formula; symmetry; case; method; remark; result; measured
Li6SrIr; R-3m; -; r2SCAN; -; "highest Γ-point phonon frequency without LO–TO splitting 441 cm^-1; min. optical phonon freq. 46 cm^-1; in-phase vibration frequency of Sr and its periodic replicas 55 cm^-1"; -
rhombohedral Sb1 Si1 Te3; R3̄; -; optB86b-vdW; -; volume per atom 32.1 Å³/atom; -
HoH; P42/mmc; -; r2SCAN; 4f moments left out; net spin moment 0.00 μB/atom; -
tetragonal Cl4 Sr1 Tl2; I4/mmm; gap: HSE06, wavelength: 589, thickness: 500; r²SCAN+rVV10 with independent particles and HSE06's gap; -; ion-clamped dielectric constant within the independent-particle approximation (IPA) 4.00; -
monoclinic Ag1 Cs2 Cu1 O2; C2/m; -; r²SCAN+rVV10; -; formation energy from the elements -0.97 eV per atom; -
orthorhombic cadmium gallate (CdGa₂O₄); Cmcm; -; r2SCAN; -; "mass per unit volume 7.29 g cm⁻³; cohesive energy per atom 4.37 eV per atom"; CdGa2O4 (spinel, Fd-3m): density = 6.62 g/cm³ (X-ray density)
α-sodium metaaluminate; -; -; r2SCAN; -; static dielectric constant 7.9; -
LiTaOF4; P1; -; r2SCAN; -; volume per atom 13.2 Å³/atom; -
K4Na4Ni3Ga4; P-3m1; -; r²SCAN+rVV10, from the optical spectrum; -; plasma frequency ωp of the free electrons 3.87 eV; -
orthorhombic rubidium germanium bromide (RbGeBr₃); Amm2; -; r²SCAN+rVV10; -; calculated E_gap 0.71 eV; RbGeBr3 (perovskite): band gap = 2.74 eV
hexagonal C1 Ga1 Nb1 Zr1; P6̄m2; -; PBEsol; -; electrical resistivity of a square nanowire 8 nm wide at 300 K 60.5 μΩ-cm; -
hexagonal Lu6 Mo1 Sb2; P6̄2m; -; r²SCAN+rVV10; -; "mass per unit volume 10.07 g cm⁻³; energy above the lowest-energy combination of other phases -38 meV/atom; cohesive energy per atom 4.95 eV per atom; total DOS at the Fermi energy 0.26 per eV per atom"; -
hexagonal C1 Fe1 Nb2; P6₃/mmc; -; r2SCAN; -; √⟨v_F²⟩ 3.41 10⁵ m/s; -
monoclinic Cl5 F3 Sr4; Pm; -; r2SCAN; -; formation energy from the elements -3.36 eV per atom; -
hexagonal niobium phosphide (NbP); P6₃/mmc; -; r2SCAN; -; volume per atom 16.0 Å³/atom; -
rhombohedral cesium antimony iodide (Cs₃Sb₂I₉); R3m; -; r2SCAN; -; electronic part of the relative permittivity (εel) 4.66; -
tetragonal Al1 K1 Sn1; P4/nmm; -; phonons alone in r²SCAN, at 300 K; -; electron MFP at 300 K from r²SCAN 8.5 nm; -
orthorhombic K1 Li1 O2 Zn1; Pnma; -; r2SCAN; -; volume per atom 13.6 Å³/atom; -
orthorhombic Br2 K1 Li1; Cmcm; -; the Bethe-Salpeter equation (on r²SCAN's bands); -; "total oscillator strength f_tot of the first bright exciton 2.65 per nm³; singlet–triplet energy gap ΔEST 173.2 meV; first bright exciton's oscillator strength in its most strongly absorbed polarisation 8.0 per nm³; BSE-calculated electron–hole binding energy of the lowest-lying spin-singlet exciton 0.885 eV; energy of the first bright exciton relative to the lowest singlet exciton 0.000 meV; energy of the first non-dark singlet exciton relative to the lowest singlet 0.000 meV"; -
delafossite silver aluminum oxide; R3̄m; -; r2SCAN; -; "highest Γ-point phonon frequency without LO–TO splitting 712 cm^-1; ν (strongest IR line) 481 cm^-1; strength of the most intense infrared absorption line normalised to the summed strength of all lines 60 %; integrated molar absorption coefficient of the strongest IR line 1655 km/mol per formula unit; total integrated infrared absorption intensity per unit volume 62.73 km/mol per Å³"; highest zone-centre phonon = 711 cm⁻¹ (3-layer polytype, powder, Raman)
triclinic Ga2 In1 Lu1 O6; P1̄; -; r2SCAN; -; formation energy from the elements -2.46 eV per atom; -
LuAgSeS; I41md; -; r2SCAN; -; net spin moment 0.00 μB/atom; -
Cs3CuPdS4; Cmcm; -; HSE06; -; calculated Eg^dir 1.47 eV; -
orthorhombic Cl1 Mg2 Na1 Se2; Cmc2₁; -; r2SCAN; -; "maximum thickness-mode coupling k_t² for longitudinal bulk acoustic waves 8.3 %; d33,max 18.2 pC/N; largest e33 over all crystal orientations 0.51 C/m2; largest transverse piezoelectric stress coefficient e31,f of a film clamped in plane 0.48 C/m2; highest longitudinal piezoelectric g constant 261.0 mV m/N; max. harvester FoM e31,f²/ε 3.8 GPa"; -